Simulation summary

1. cobalt nickel oxide CoNiO3 in R-3: r2SCAN (remark: without LO-TO splitting) top optical phonon 633 cm-1
2. B1 zinc selenide, (001) in-plane biaxial strain of +2%: r2SCAN (remark: without LO-TO splitting) top optical phonon 103 cm-1; vs experiment: unstrained ZnSe (zincblende, F-43m): highest zone-centre phonon 207 cm⁻¹ (Raman scattering)
3. In2Ga2AlSb5 in I-4m2: r2SCAN (remark: without LO-TO splitting) top optical phonon 320 cm-1
4. Al2In2PAs3 in R3m, [1-100], [11-20] shear strain component = +3.38%: PBEsol (remark: without LO-TO splitting) top optical phonon 365 cm-1
5. Bi2SnTe in I-42d: PBEsol (remark: without LO-TO splitting) top optical phonon 126 cm-1
6. V-Mo compound V3Mo5 in P4/mmm: HSE06 (remark: without LO-TO splitting) top optical phonon 323 cm-1
7. AlIn3As2Sb2 in P3m1, uniaxial strain ε = +1% along [0001]: GAM (remark: without LO-TO splitting) top optical phonon 304 cm-1
8. MgBe3SeTe3 in R3m, uniaxial strain ε = -2.4% along [0001]: PBEsol (remark: without LO-TO splitting) top optical phonon 551 cm-1
9. La-Sc-Pt-Zn compound LaScPt2Zn in I-4m2: r2SCAN (remark: without LO-TO splitting) top optical phonon 243 cm-1
10. LiAg2La3O6 in C2/m: r²SCAN+D4 (remark: without LO-TO splitting) top optical phonon 623 cm-1
11. RePt8 in I4/mmm: HSE06 (remark: without LO-TO splitting) top optical phonon 182 cm-1
12. calcium zinc tungsten arsenide CaZn2WAs4 in I-42m: MACE-MPA-0 (machine-learned potential) (remark: without LO-TO splitting) top optical phonon 245 cm-1